{"compound": "In2PAs", "space_group": "No. 166", "method": "optB88-vdW", "volume [Å³ per atom]": 28.7}
{"compound": "TlNaBi2Ti4O12", "space_group": "Amm2", "method": "SevenNet-0 (machine-learned potential)", "volume [Å³ per atom]": 14.0}
{"compound": "Mg3ZnO4", "space_group": "Pmmm", "method": "DFT-PBEsol", "volume [Å³ per atom]": 9.4}
{"compound": "Pd5InSb", "space_group": "No. 123", "method": "DFT-PBEsol", "volume [Å³ per atom]": 16.9}
{"compound": "ZnBiNO", "space_group": "No. 129", "system": "at 12 GPa", "method": "DFT-PBEsol", "volume [Å³ per atom]": 12.4}
{"compound": "MoCo4Al5", "space_group": "P4/mmm", "method": "r²SCAN+SOC", "volume [Å³ per atom]": 12.0}
{"compound": "W3MoN4", "space_group": "No. 42", "method": "SevenNet-l3i5 (machine-learned potential)", "volume [Å³ per atom]": 10.4}
{"compound": "Bi3ScS3Te3", "space_group": "No. 6", "method": "r²SCAN+rVV10", "volume [Å³ per atom]": 29.5}
{"compound": "HfTaGe", "space_group": "P4/nmm", "method": "DFT-PBEsol", "volume [Å³ per atom]": 17.9}
{"compound": "Ti2CN", "space_group": "No. 12", "system": "-1.5% uniaxial strain along [100]", "method": "CHGNet 0.3.0 (machine-learned potential)", "volume [Å³ per atom]": 9.8}
{"compound": "Au8Ag3", "space_group": "C2/m", "system": "+1.5% biaxial strain in the (001) plane", "method": "DFT (r2SCAN)", "volume [Å³ per atom]": 17.6}
{"compound": "PtNi2Ge4", "space_group": "No. 166", "system": "-1.2% biaxial strain in the (0001) plane", "method": "DFT (r2SCAN)", "volume [Å³ per atom]": 15.0}
{"compound": "alpha-PbO2-type SnO2", "method": "r²SCAN+rVV10", "volume [Å³ per atom]": 11.8, "observed": "SnO2 (P42/mnm): volume = 11.92 Å³/atom (diffraction)"}
{"compound": "WAsBi", "space_group": "No. 139", "method": "rev-vdW-DF2", "volume [Å³ per atom]": 22.4}
{"compound": "Ga3NP2", "space_group": "No. 156", "method": "OFR2", "volume [Å³ per atom]": 17.0}
{"compound": "Mn4Pt5", "space_group": "No. 139", "method": "DFT-PBEsol", "volume [Å³ per atom]": 14.3}
{"compound": "Ni4GeSi3", "space_group": "P4mm", "method": "OFR2", "volume [Å³ per atom]": 11.7}
{"compound": "Sn3S2Te", "space_group": "P-3m1", "method": "DFT (r2SCAN)", "volume [Å³ per atom]": 26.9}
{"compound": "Hf2PdS6", "space_group": "No. 2", "method": "rev-vdW-DF2", "volume [Å³ per atom]": 20.2}
{"compound": "CsMnSb", "space_group": "No. 129", "method": "DFT-PBEsol", "volume [Å³ per atom]": 31.8}
{"compound": "Ga4Se3S2", "space_group": "No. 12", "method": "DFT (r2SCAN)", "volume [Å³ per atom]": 20.3}
{"compound": "CdHg3Te4", "space_group": "No. 121", "method": "DFT (LDA)", "volume [Å³ per atom]": 33.1}
{"compound": "Ti4Ru5Al", "space_group": "No. 123", "system": "+2.4% uniaxial strain along [100]", "method": "SevenNet-l3i5 (machine-learned potential)", "volume [Å³ per atom]": 14.6}
{"compound": "Pd4Ni", "space_group": "No. 139", "method": "DFT (LDA)", "volume [Å³ per atom]": 13.4}